[r2SCAN+U] BeMo2O4 (Fd-3m): crystallographic density D_x = 5.82 g cm⁻³
[r2SCAN] TcNiSi2 (P21/m): E_f = -0.42 eV/atom
[r2SCAN+U] Ag6MgMo10O33 (P1): calculated band gap = 1.27 eV
[the RPA on formation and cohesion (on r2SCAN's orbitals)] fluorite-type PtIn2: formation energy E_f at the RPA level = -0.54 eV/atom, cohesive energy in the random-phase approximation = 4.05 eV/atom
[r2SCAN] MoMn3C (P-4m2): modulus of elasticity in shear = 91 GPa, Young modulus = 212 GPa
[LAK] Cs3Al3Si20 (Pm-3n), no spin: crystallographic density D_x = 2.94 g cm⁻³
[r2SCAN] CuMgFeRuO6 (P1): bulk modulus B = 167 GPa
[r2SCAN+rVV10] Zr2SnO5 (Cmcm): magnetic moment = 0.00 Bohr magnetons per atom
[r2SCAN] Mg3GeO5 (C2/m): cell volume per atom = 10.3 Å^3/atom
[r2SCAN] NiAs-type CrTe (P63/mmc): cell volume per atom = 23.8 Å^3/atom [experiment: volume 21.31 Å³/atom (diffraction)]
[r2SCAN0] La3Sm2ErTh5O17 (R3m) (remark: 4f levels left out): calculated band gap = 0.00 eV
[HSE06] Y2Zr5O13 (P1): calculated band gap = 5.54 eV
[r2SCAN+rVV10] MgMnTa2Se6 (Imm2) (remark: the magnetic order is undecided): magnetic moment = 0.05 Bohr magnetons per atom
[r2SCAN+rVV10] AuCrSnTe5 (P21/m): cell volume per atom = 29.7 Å^3/atom
[r2SCAN+rVV10] HgBeO2 (P1): cell volume per atom = 11.6 Å^3/atom
[r2SCAN] Ti4MnGa3 (P4/mmm): cell volume per atom = 15.7 Å^3/atom